1. cubic Li3Au (Fm-3m), neutral Li on the Au site, supercell size: 32 atoms: PBEsol mean outward shift of the defect site's first shell of neighbours 0.100 Å, largest shift of a host atom 0.100 Å
2. NbC, (001) film, about 11 Å thick: PBEsol density of states within about 0.2 eV of the Fermi level 0.374 states/eV per atom
3. orthorhombic PtSi(0 0 1) slab, film thickness 5.9 Å: PBEsol mean distance to the nearest neighbour 2.441 Å, distance between the film's outermost nuclei 4.872 Å, shortest distance between two atoms 2.430 Å
4. BaAgBi (P63/mmc), (11-20) surface, 4.9 Å film: r2SCAN mean distance to the nearest neighbour 2.978 Å, distance between the film's outermost nuclei 2.682 Å, shortest distance between two atoms 2.801 Å
5. rhombohedral Y2ScAlN4 (R-3m), neutral vacant N site (next to 3 Sc and 3 Y), 32-atom cell, μi = μi(pure element): PBE formation energy 3.56 eV
6. orthorhombic BaPbTi2O6 (Imm2): LDA formation energy -3.11 eV per atom
7. LaCrGe3 (P63/mmc), Mn substituting for Cr, 16.7% Mn: r2SCAN density of states within about 0.4 eV of the Fermi level 0.348 states/eV per atom, spin polarisation near the Fermi level 20.69 %, net spin moment of the cell 14.03 μB, largest spin moment on one atom 3.430 μB
8. tetragonal HfZrGe2O8 (I-4): B3LYP calculated widest gap near the Fermi level 5.970 eV, calculated gap between filled and empty levels 5.970 eV
9. A-type Y2O3(0001) slab (P-3m1), film thickness 17.7 Å: LDA electron affinity 2.38 eV; vs lab value: Y2O3 (Ia-3): electron affinity = 1.84 eV
10. rhombohedral In2S3 (R-3m), 2D form, layer count 1: PBE+D3(BJ) calculated band gap 1.09 eV; vs lab value: bulk In2S3 (β, I41/amd): band gap = 2.1 eV (indirect)
11. rhombohedral LaAlO3 (R-3c): MACE-MPA-0+D3(BJ) (machine-learned potential) volume 10.9 Å³ per atom; vs lab value: volume = 10.85 Å³/atom (diffraction)
12. Zn2SeTe (P-4m2), Bi substituting for Te, 1 in 8: LDA calculated widest gap near the Fermi level 0.402 eV, calculated gap between filled and empty levels 0.000 eV; vs lab value: undoped ZnSe0.5Te0.5 (alloy, F-43m): band gap = 2.3 eV
13. Pt, (111)-oriented film, t ≈ 9 Å, outermost Pt atoms replaced with Rh: PBE magnetic moment 0.51 μB per atom
14. monoclinic NbMoW2S3Se5 (Pm): LDA volume 19.1 Å³ per atom
15. trigonal Mo2SSe3 (P3m1): PBE+D3(BJ) lattice constant a 3.244 Å, lattice constant c 12.56 Å
16. TaWMoP3 (P3m1), S substituting for P (next to 3 Ta and 3 W), 1 in 12: SevenNet-l3i5 (machine-learned potential) substitution energy 0.57 eV